Within hybrid DFT (HSE06), Cd$_{2}$SnS$_{2}$Te (space group I4/mmm) (at the lattice parameters of Pb$_{2}$SnS$_{2}$Te) is found to have a computed bandgap energy of 0.00 eV.
Ti$_{2}$S (space group P6$_{3}$/mmc) was studied in PET-MAD-S 1.6 (machine-learned potential), where its enthalpy of formation equals -1.17 eV atom⁻¹.
Hf$_{3}$NbC$_{2}$N$_{2}$ (space group R3m) was studied in DFT (PBEsol), where its average volume per atom equals 11.6 Å^3/atom.
Within PBEsol+DMFT, CaMn2As2 (space group P-3m1) (remark: not the ground state) is found to have a largest long-lived d-shell local moment in the paramagnetic state of 2.887 μB and a highest instantaneous on-site magnetic moment of the d electrons of 3.214 μB.
Measurements on MnSn2 (I4/mcm) find a volume of 19.94 Å³/atom (157 K, diffraction). MnSn$_{2}$ (space group I4/mcm) (magnetic configuration: parallel) was studied in DFT (PBEsol), where its average volume per atom equals 18.7 Å^3/atom.
Within DFT (PBEsol), PbCd$_{3}$SeTe$_{3}$ (space group Pmm2) (+1% (001) biaxial strain) is found to have an average volume per atom of 35.6 Å^3/atom.
Within hybrid DFT (HSE06), WFe$_{2}$Ni (space group P4/mmm) (remark: doubtful: it includes the strain energy of another functional's geometry) is found to have an enthalpy of formation of 0.49 eV atom⁻¹.
MgMnSi (space group P4/nmm) was studied in SevenNet-0 (machine-learned potential) (remark: doubtful: it relaxed to a cell whose proportions differ from the given one's by over 8%), where its average volume per atom equals 15.4 Å^3/atom.
B$_{8}$N$_{2}$AsP$_{3}$Sb$_{2}$ (space group C2) was studied in DFT (LDA), where its electron band mass equals 0.30 m_0.
Within DFT (PBEsol), Ga$_{5}$AlP$_{2}$Sb$_{4}$ (space group C2) (-0.8% (001) biaxial strain) is found to have an electron band mass of 0.06 m_0.
ordered Zr$_{0.5}$Ti$_{0.5}$N (space group C2) (-3% (010) biaxial strain) was studied in DFT (r2SCAN), where its distance from Ti to its farthest first-shell neighbor equals 2.269 Å and its ε$_{⊥}$ (normal to the (010) plane) equals 2.147 %.
ordered Ga$_{0.4}$Sc$_{0.6}$N (space group C2/m) (+3% equibiaxial strain in (010), other strain components zero) was studied in hybrid DFT (HSE06), where its computed bandgap energy equals 2.25 eV.
WSnS$_{4}$ (space group P$\bar{6}$m2) was studied in r²SCAN+D3(BJ), where its average volume per atom equals 20.1 Å^3/atom.
Within DFT (r2SCAN), AgAlTiS$_{4}$ (space group C2) is found to have an average volume per atom of 23.0 Å^3/atom.
Within N12, Ba2CaB2Se6 (space group C2/m) is found to have an electron band mass of 0.86 m_0.
Within MACE-MPA-0 (machine-learned potential), Hf3ZrO8 (space group Pmmm) is found to have an enthalpy of formation of -3.61 eV atom⁻¹.
In the lab, unstrained Pd3Co (phase not stated) shows a saturation moment per atom of 0.85 μB (extrapolated to 0 K and infinite field, magnetic induction). Pd$_{3}$Co (space group P6$_{3}$/mmc) (+1.5% (0001) biaxial strain) was studied in DFT (PBEsol), where its net magnetic moment μ equals 0.78 μB/atom.
Within DFT (PBEsol), YFeGa$_{5}$ (space group P4/mmm) (remark: without LO-TO splitting) is found to have a top zone-centre optical mode of 276 cm⁻¹.
ordered NiCd$_{0.5}$Zn$_{0.5}$Se$_{2}$ (space group I$\bar{4}$2m) was studied in DFT (PBEsol), where its enthalpy of formation equals -0.29 eV atom⁻¹.
CdB$_{2}$O$_{4}$ (space group I4/m) (ε_[001] = -1.2%, uniaxial) was studied in hybrid DFT (HSE06), where its electron band mass equals 0.62 m_0.
C$_{12}$H$_{18}$As$_{2}$O$_{5}$ (space group P1) (pressure: 1.5 GPa) was studied in CAM-B3LYP, where its computed bandgap energy equals 4.32 eV.
Sn (space group Pm-3m) was studied in LDA (VWN) (remark: doubtful), where its avg. Fermi velocity v$_{F}$ equals 13.16 10⁵ m/s.
Within MACE-MPA-0 (machine-learned potential), Mn$_{2}$CrB$_{6}$ (space group P6/mmm) is found to have an enthalpy of formation of -0.33 eV atom⁻¹.
Within DFT (PBEsol), Lu$_{2}$NbVO$_{8}$ (space group C2) (pressure: 4.5 GPa) is found to have a distance from Lu to its farthest first-shell neighbor of 2.384 Å and a dilatation ΔV/V of -2.837 %.
ordered Hf$_{0.5}$Zr$_{0.5}$NiGe (space group Pmn2$_{1}$) was studied in DFT (r2SCAN), where its enthalpy of formation equals -0.81 eV atom⁻¹.
Within DFT (PBEsol), Os$_{2}$Co$_{3}$Ge (space group P$\bar{3}$m1) is found to have an enthalpy of formation of 0.16 eV atom⁻¹.
B20 CoSi was studied in DFT (r2SCAN), where its average volume per atom equals 10.5 Å^3/atom.
Within SCAN+rVV10, Sc5PtAu4 (space group P4/mmm) is found to have an average volume per atom of 18.5 Å^3/atom.
Ni$_{5}$Ag$_{3}$ (space group Fmmm) (ε_[100] = -3.6%, uniaxial) was studied in DFT (r2SCAN), where its lattice parameter a equals 5.137 Å, its length of lattice vector b equals 7.537 Å, its lattice parameter c equals 10.70 Å, its mass per unit volume equals 9.898 g cm⁻³, its average nearest-neighbor distance ⟨d$_{NN}$⟩ equals 2.520 Å and its shortest bond length from Ni to its first coordination sphere equals 2.470 Å.
Within DFT (PBEsol), Ba$_{3}$CrN$_{3}$ (space group Cmcm) is found to have an enthalpy of formation of -0.78 eV atom⁻¹.
Within DFT (r2SCAN), W$_{4}$Mo$_{3}$ (space group R$\bar{3}$m) is found to have a mass per unit volume of 15.37 g cm⁻³, an average nearest-neighbor distance ⟨d$_{NN}$⟩ of 2.736 Å, a lattice parameter a of 4.471 Å, a lattice parameter c of 19.16 Å and a mean W-site bond distance (CN = 8) of 2.738 Å.
Within WC, ZnNiO$_{2}$ (space group R3m) (magnetic configuration: parallel) is found to have a near-Fermi-level density of states (DOS, window half-width ≈ 0.4 eV) of 0.498 states/eV per atom, a DOS spin polarization near E$_{F}$ of -82.42 % and a maximum site-projected spin moment of 1.553 μB.